* GaAlN2 (space group P3m1), under uniaxial strain of +1% in the [1-100] direction: GLLB-SC calculated direct gap Eg,dir 4.094 eV
* Cd3HgS2Se2 (space group Cm): PBEsol calculated direct gap Eg,dir 0.214 eV
* Ge4SSe2Te (space group Pm), under uniaxial strain of +1% in the [010] direction: rev-vdW-DF2 calculated direct gap Eg,dir 0.627 eV
* WSSe, two-dimensional (2D) nanosheet: HSE06@PBE calculated direct gap Eg,dir 2.187 eV
* LuNbO4 (space group P-4m2), 16 GPa: HSE06@PBE calculated direct gap Eg,dir 4.552 eV
* YScBN3 (space group P3m1): r²SCANh (remark: doubtful: the step to a band edge, which was taken from another method's bands, may not hold here) calculated direct gap Eg,dir 2.381 eV
* Y2In3AlN6 (space group Cm): LDA calculated direct gap Eg,dir 0.521 eV
* PbV2O6 (space group Pnma), +1.2% shear deformation between [001] and [010]: PBEsol calculated direct gap Eg,dir 2.070 eV; vs lab value: unstrained PbV2O6 (Pnma): band gap 2.6 eV
* CuAu-ordered Ga2AsP (space group P-4m2), -4.5% biaxial strain in the (001) plane: GW (G0W0@LDA) calculated direct gap Eg,dir 1.830 eV; vs lab value: GaP0.5As0.5 (alloy, F-43m): smallest direct gap 2.04 eV (polycrystal, 1e+17 carriers per cm³, 300 K, electroreflectance)
* GaBNAs (space group P-6m2), constrained to the GaBNP lattice: r²SCAN+D3(BJ) calculated direct gap Eg,dir 0.237 eV
* CdZnS2 (space group P3m1): PBE calculated direct gap Eg,dir 1.319 eV
* PbTiO2S (space group Pmm2): LDA calculated direct gap Eg,dir 1.015 eV
* CuPt-type InGaP2: revPBE+D3(BJ) calculated direct gap Eg,dir 0.870 eV; vs lab value: band gap 1.8 eV (CuPt-ordered, 298 K, approximate, spontaneously ordered sample)
* GeSi5 (space group Pmma): LDA (VWN) calculated direct gap Eg,dir 0.588 eV
* pyrochlore Bi2Sn2O7 (space group Fd-3m): SCAN calculated direct gap Eg,dir 3.284 eV
* RbTlMg2F6 (space group P4/mmm), constrained to the RbKMg2F6 lattice: PBEsol calculated direct gap Eg,dir 4.675 eV